Calculated properties

r2SCAN+U run on GdWO4Cl [No. 12] (remark: the magnetic order is undecided) finished: largest atomic moment = 6.88 μB, magnetisation = 0.00 T, lead of parallel spins over the best other order = 0.0 meV per magnetic atom
DFT-r2SCAN run on Sr3Cu4Ge4 [No. 71] finished: volume = 20.9 Å³/atom
r2SCAN+rVV10 run on Ag6HfF12 [R-3] (remark: the magnetic order is undecided) finished: largest atomic moment = 0.22 μB, magnetisation = 0.08 T, size of the spin polarisation at Fermi level = 100 %, lead of parallel spins over the best other order = 5 meV per magnetic atom
DFT-r2SCAN run on TbAgPb [P63mc] finished: volume = 24.8 Å³/atom
DFT-r2SCAN run on RaCaO2 [Pnma] finished: density = 6.65 g/cm³, energy above competing phases = 53 meV/atom, cohesive energy = 5.13 eV/atom
r2SCAN+rVV10 run on Bi3AsS3 [P21/m] finished: magnetic moment = 0.00 μB/atom
r2SCANh run on ZnAlAsSe [No. 160] finished: magnetic moment = 0.00 μB/atom
DFT-r2SCAN run on Cu2Si [No. 189], (10-11) facet finished: surface energy = 0.82 J/m2
r2SCAN+U run on orthorhombic thulium orthoferrite finished: density = 8.27 g/cm³, energy above competing phases = -24 meV/atom [observed: density = 8.155 g/cm³ (single crystal, X-ray density, X-ray diffraction)]
DFT-r2SCAN run on KPd6Se2 [No. 123] finished: magnetic moment = 0.00 μB/atom
DFT-r2SCAN run on Fe7Ga [No. 123] finished: magnetic moment = 2.24 μB/atom
GW (G₀W₀@HSE06) run on Bi4As2Se3 [No. 164], start: HSE06 finished: computed band gap = 0.47 eV
r2SCAN+rVV10 run on In2HfI6 [R-3] finished: shear modulus = 5 GPa, Young's modulus = 13 GPa
DFT-r2SCAN run on Sr2NiTaO6 [I4/m] finished: magnetic moment = 0.10 μB/atom
r2SCAN+rVV10 run on Au4In3Sn2Sb [No. 156] finished: formation energy = -0.17 eV/atom
DFT-r2SCAN run on MnCo2Ga3 [No. 123] finished: formation energy = -0.17 eV/atom
DFT-r2SCAN run on Co24OS32 [No. 166], no spin finished: volume = 14.1 Å³/atom
RPBE run on FeCo4Al3 [P4/mmm], (103) surface finished: work function = 4.43 eV
HSEsol run on ZrGeO4 [I41/a] finished: computed band gap = 5.88 eV
r2SCAN+rVV10 run on Mg6TiO8 [No. 225] finished: shear modulus = 112 GPa, Young's modulus = 268 GPa
a fit to the RPA's screening (on r2SCAN's bands) run on Ca4V2O9 [No. 165] finished: inverse range of the screening = 1.40 Å⁻¹
r2SCAN+rVV10 run on LiPdAg3 [C2/c] finished: elongation of the equilibrium shape = 1.01, flatness of the equilibrium shape = 1, mean surface energy of the equilibrium shape = 1.231 J/m², formation energy of a 5 nm particle = 0.009 eV per atom, sphericity of the equilibrium shape = 0.95
DFT-HSE06 run on CuAu-ordered In0.5Ga0.5Sb [No. 115] finished: computed band gap = 0.39 eV [observed: In0.5Ga0.5Sb (alloy, F-43m): band gap = 0.34 eV]
DFT-HSE06 run on BaBr4 [P-1] finished: computed least direct gap = 3.02 eV
r2SCAN+rVV10 run on beta-gallium selenide [No. 194] finished: volume = 24.6 Å³/atom [observed: volume = 24.13 Å³/atom (diffraction)]
DFT-r2SCAN run on Ni5Ga2Sb [No. 139] finished: density = 9.37 g/cm³, energy above competing phases = 93 meV/atom, cohesive energy = 4.16 eV/atom, states at Fermi level = 0.46 per eV per atom
DFT-r2SCAN run on Ir2Ge5 [No. 15] finished: formation energy = -0.15 eV/atom
DFT-HSE06 run on RuCd8Sn7Sb8As8 [No. 1] finished: computed band gap = 0.49 eV
r2SCAN+rVV10 run on Sb3Te2Se2 [No. 12], (401) facet (remark: perhaps lowered by a distortion) finished: surface energy = 0.26 J/m2
r2SCAN, averaged at 300 K, over all directions run on wurtz-kesterite Ag2ZnSiS4 finished: mean hole mass = 1.17 mₑ
r2SCAN+rVV10 run on VWAsP [No. 31], (120) facet finished: surface energy = 1.87 J/m2
r2SCAN+rVV10 run on zircon-type lutetium orthovanadate finished: volume = 12.7 Å³/atom [observed: volume = 12.80 Å³/atom (298 K, diffraction)]